compound & symmetry & case & functional & mean atomic volume [Å3/atom] & experiment \\
\hline
trigonal PtSnS$_{4}$ & P$\bar{3}$m1, #164 & uniaxially strained by +3% along [1$\bar{1}$00] & r²SCAN+D3(BJ) & 21.0 & - \\
triclinic HgAg$_{2}$GeTeSSe$_{2}$ & P1, #1 & - & r2SCAN meta-GGA & 26.9 & - \\
ZnGaAsS & R3m & - & BEEF-vdW & 22.4 & - \\
orthorhombic MoHf$_{2}$ & Cmcm, #63 & - & HSE12 & 20.1 & - \\
cubic Cu$_{3}$V & Pm$\bar{3}$m, #221 & - & rVV10 & 13.1 & - \\
rhombohedral LZC & R$\bar{3}$, #148 & - & SevenNet-l3i5+D3(BJ) (machine-learned potential) & 22.2 & - \\
Sr2CaLaIr & P4/mmm & - & AM05 & 39.2 & - \\
tetragonal Sn$_{2}$Rh$_{2}$Sr & I4/mmm, #139 & - & PET-OMAD-S (machine-learned potential) & 22.0 & - \\
monoclinic Rb$_{3}$BAs$_{2}$ & C2/c, #15 & - & DFT-LDA & 31.7 & volume 34.62 Å³/atom (diffraction) \\
rhombohedral ordered Hf$_{0.5}$Zr$_{0.5}$Sb$_{0.5}$P$_{0.5}$ & R3m, #160 & - & DFT (PBEsol) & 20.3 & - \\
monoclinic In$_{6}$AsPS$_{4}$ & C2/m, #12 & - & r2SCAN meta-GGA & 22.0 & - \\
hexagonal niobium monosulfide & P$\bar{6}$m2, #187 & - & r2SCAN meta-GGA & 15.6 & volume 15.55 Å³/atom (diffraction) \\
Sc2GaAlN4 & P4/mmm & at 5 GPa & r2SCAN meta-GGA & 10.1 & - \\
W4Si3Ge5 & Imm2 & - & DFT (PBEsol) & 14.3 & - \\
alpha-cadmium diphosphide & - & - & DFT (PBEsol) & 22.8 & volume 23.07 Å³/atom (diffraction) \\
MgCdS2 & I-42d & - & PET-MAD-S 1.6 (machine-learned potential) & 23.9 & - \\